DFT results

Zn<sub>2</sub>Zr<sub>3</sub>Sc<sub>2</sub> (No. 160) by LDA -> mean density of states in a window of roughly ±0.4 eV centred on E<sub>F</sub> 0.792 states/eV per atom
(100) In<sub>2</sub>CuAsSe<sub>2</sub> surface (No. 119), d<sub>slab</sub> = 8.4 Å by GAM (remark: doubtful: it includes the strain energy of another functional's geometry) -> E<sub>surf</sub> 0.35 J/m2
chalcopyrite ZnGeAs<sub>2</sub> (No. 122), Ga<sub>Ge</sub>, 1 in every 10 substituted by rev-vdW-DF2 (remark: doubtful: it includes the strain energy of another functional's geometry) -> ΔE<sub>sub</sub> -0.31 eV
GaCrCu<sub>2</sub>O<sub>4</sub> (No. 12), Cd<sub>Cu</sub>, 1 in every 8 substituted by HSE06 -> computed widest band gap in the vicinity of the Fermi level 1.501 eV, computed energy of the lowest unoccupied state relative to the highest occupied state 0.532 eV, total magnetic moment per cell 1 μ_B, maximum spin magnetic moment on a single atom 2.614 μ_B [observed: CuGa0.5Cr0.5O2 (alloy, rhombohedral delafossite, R-3m): band gap 2.79 eV (film, 300 K, UV-Vis transmittance)]
In5Al3Sb8 (Amm2), Se substituting for Sb (site 4 of 6), 1 in 16 by HSE06 (remark: doubtful: it includes the strain energy of another functional's geometry) -> ΔE<sub>sub</sub> 0.07 eV
IrV<sub>5</sub> (No. 65) by PET-OMat-S (machine-learned potential) -> atomic volume 13.5 A^3/atom
KYIn2Cl6 (R3), Zr substituting for Y, 1 in 4 by MS1 -> total magnetic moment per cell 0.998 μ_B, maximum spin magnetic moment on a single atom 0.706 μ_B
δ′-Ti<sub>2</sub>N, Nb<sub>Ti</sub>, 1 in every 20 substituted by r2SCAN -> ΔE<sub>sub</sub> 0.75 eV